With MACE-MPA-0 (machine-learned potential), we obtain for xenotime-type scandium phosphate a V/N of 10.9 Å³ per atom. Experimentally, ScPO4 (I41/amd) has a volume of 10.43 Å³/atom (diffraction).
Calculations on YVNi2Sn2 (space group R3m) with r2SCAN yield an electron band mass of 0.73 m_0.
Calculations on InBiSb2S3Te3 (space group Cm) (Cm order with 100% unlike pairs) with SevenNet-0+D3(BJ) (machine-learned potential) yield a ΔH_f of -0.31 eV per atom.
Calculations on ordered Zr6Al0.5Ga0.5O (space group R-3) (+1.5% biaxial strain in the (0001) plane) with PBEsol yield a mean density of states in a window of roughly ±0.4 eV centred on E_F of 0.904 states/eV per atom, a ΔE vs. the undeformed cell of 4.786 meV per atom and an average of the two in-plane principal stresses (tension taken as positive) of 2.781 GPa.
Calculations on VNi7 (space group P-6m2) with PBEsol yield a ΔH_f of -0.10 eV per atom.
Calculations on Fe3Co4Pd3 (space group P3m1) with EAM (force field) (remark: without LO-TO splitting) yield a highest Γ-point phonon frequency of 285 cm^-1.
Calculations on copper molybdate (space group Cmcm) (+2.4% uniaxial strain along [100], other dimensions held) with evGW0@r2SCAN yield a calculated energy band gap of 4.15 eV.
With r2SCAN, we obtain for ordered KLiSe0.5Te0.5 (space group P4mm) a V/N of 27.2 Å³ per atom.